Calculated properties

Formula & Symmetry & Case & Method & Cell volume per atom [Å3/atom] & experimental value \\
\hline
SnCs$_{2}$GeCl$_{6}$ & P4/mmm, #123 & - & LDA & 29 & - \\
KNbO3 & Pm-3m & - & PBE & 13 & KNbO3 (P4mm): volume = 12.98 Å³/atom (diffraction) \\
TiSi$_{2}$O$_{6}$ & C222, #21 & ε$_{biax}$ = -2.25% in the (100) plane & PBEsol & 16 & - \\
Zr$_{4}$CN & P2/c, #13 & - & SevenNet-0 (machine-learned potential) & 17 & - \\
Hg & P6/mmm, #191 & uniaxial strain ∥ [0001]: -0.8% & PBE & 29 & unstrained Hg (P21/c): volume = 45.13 Å³/atom (diffraction) \\
α-SnCsBr$_{3}$ & - & uniaxial strain ∥ [110]: +2% & PET-OMat-S (machine-learned potential) & 41 & - \\
ScGaCu$_{2}$O$_{4}$ & P-3m1, #164 & - & PET-OMAD-S (machine-learned potential) & 12 & - \\
monoclinic AlGaO$_{3}$ & - & uniaxial strain ∥ [010]: -3% & PBE & 10 & - \\
GeO$_{2}$ & C2/c, #15 & - & SevenNet-l3i5+D3(BJ) (machine-learned potential) & 15 & GeO2 (P42/mnm): volume = 9.26 Å³/atom (diffraction) \\
Fe3Ge & Fm-3m & - & MACE-MPA-0 (machine-learned potential) & 12 & Fe3Ge (P63/mmc): volume = 12.21 Å³/atom (diffraction) \\
ScAlO3 & Pm-3m & - & PBEsol & 9 & ScAlO3 (Pnma): volume = 9.30 Å³/atom (293 K, diffraction) \\
4H-SiC & P63mc & +0.5% biaxial strain in the (0001) plane & Tersoff (force field) & 10 & unstrained SiC (R3m): volume = 10.33 Å³/atom (diffraction) \\
AlCdZn & P4mm, #99 & uniaxial strain ∥ [110]: -2% & PBEsol & 18 & - \\
CoAl2O4 & Fd-3m & +3.6% biaxial strain in the (001) plane & r²SCAN & 10 & - \\
CoB & Pnma, #62 & uniaxial strain ∥ [100]: -1.2% & LDA & 7 & unstrained CoB (Pnma): volume = 7.86 Å³/atom (diffraction) \\
high quartz (SiO$_{2}$) & - & uniaxial strain ∥ [11-20]: -1% & non-SCC DFTB (tight binding) & 13 & unstrained SiO2 (P6222): volume = 13.23 Å³/atom (diffraction) \\
AlInCu$_{2}$O$_{4}$ & C2/m, #12 & uniaxial strain ∥ [010]: +0.8% & LDA & 12 & - \\
MoWSe$_{2}$Te$_{2}$ & Cm, #8 & uniaxial strain ∥ [010]: -2.4% & rev-vdW-DF2 & 23 & - \\
V$_{4}$TiSi$_{3}$ & I4/mcm, #140 & - & r²SCAN & 13 & - \\
Pt$_{2}$Al$_{3}$ & R-3m, #166 & - & PBE & 16 & - \\
BN & F-43m & -2.4% biaxial strain in the (001) plane & GFN1-xTB (tight binding) & 6 & unstrained BN (F-43m): volume = 5.91 Å³/atom (diffraction) \\
zinc-blende GaN & - & ε$_{biax}$ = +3% in the (001) plane & GFN1-xTB (tight binding) & 13 & unstrained GaN (P63mc): volume = 11.52 Å³/atom (diffraction) \\
Ni$_{3}$Ti$_{3}$GeSi$_{2}$ & P-62m, #189 & P = 12 GPa & SevenNet-l3i5 (machine-learned potential) & 13 & - \\
GeTiO$_{4}$ & F-43m, #216 & - & PBE & 23 & - \\
ZnMgO$_{2}$ & P3m1, #156 & 25% unlike-species pairs, P3m1 ordering & SevenNet-0 (machine-learned potential) & 12 & - \\
Zr$_{2}$HfN$_{3}$ & C2/m, #12 & uniaxial strain ∥ [001]: -1% & SevenNet-0 (machine-learned potential) & 12 & - \\
BaHgTe2 & R-3m & - & PBEsol & 35 & - \\
tetragonal gold zinc tin sulfide (Au2ZnSnS4) & I-42m & - & PET-MAD-S 1.6 (machine-learned potential) & 22 & - \\
Zr$_{2}$Hf$_{2}$C$_{3}$N & R-3m, #166 & ε$_{biax}$ = -2.4% in the (0001) plane & SevenNet-l3i5 (machine-learned potential) & 12 & - \\
NbTa$_{5}$C$_{6}$ & Pmmm, #47 & - & PBE & 11 & - \\
ZnCdO$_{2}$ & P3m1, #156 & uniaxial strain ∥ [0001]: +0.75% & PET-OMat-S (machine-learned potential) & 15 & - \\
Ge$_{3}$Si$_{3}$N$_{8}$ & P-6, #174 & ε$_{biax}$ = +1.5% in the (0001) plane & PET-OMat-S+D3(BJ) (machine-learned potential) & 12 & - \\